Computed values

compound, space group, functional, result, expt.
KLiS (potassium lithium sulfide), P213, HSE06, computed least direct gap 3.94 eV, -
N1 S4 V1, P-1, HSE06, computed least direct gap 2.58 eV, -
B3 O5 Tl1, C2/c, r2SCAN+rVV10, computed least direct gap 4.07 eV, -
Li2MgGeO4, Pc, HSE06, computed least direct gap 5.90 eV, "Li2MgGeO4 (orthorhombic Pmn2_1, Pmn21): band gap = 5.47 eV (powder, 300 K, diffuse reflectance spectroscopy)"
H3 La2 O2 Pt1, C2/m, HSE06, computed least direct gap 0.78 eV, -
BaMn2As2 (barium manganese arsenide), I4/mmm, r2SCAN+rVV10, computed least direct gap 0.73 eV, -
Cu1 N1 S1 Si1, Pca21, PBE, computed least direct gap 2.23 eV, -
Lu1 O6 Ra2 Sb1, Fm-3m, r2SCAN, computed least direct gap 4.00 eV, -
K1 Li1 O5 Si2, P21, HSE06, computed least direct gap 6.71 eV, -
La2MnGaO6 (lanthanum manganese gallium oxide), P21/c, PBE, computed least direct gap 0.93 eV, -
CuZn2GaS4 (copper zinc gallium sulfide), Pmn21, HSE06, computed least direct gap 2.73 eV, -
Be2 Ge1 K2 Se1, Imm2, HSE06, computed least direct gap 1.00 eV, -
YP3O9, Cc, r2SCAN0, computed least direct gap 8.85 eV; density 2.83 g/cm³; energy above competing phases 7 meV/atom, -
NaPF6, P-31c, HSE06, computed least direct gap 10.18 eV, -
EuAl2H8, I4/m, r2SCAN, computed least direct gap 0.75 eV, -
MgIn2S4 (magnesium indium sulfide), R-3m, HSE06, computed least direct gap 2.06 eV; density 3.60 g/cm³, "MgIn2S4 (spinel, Fd-3m): density = 4.132 g/cm³ (X-ray density)"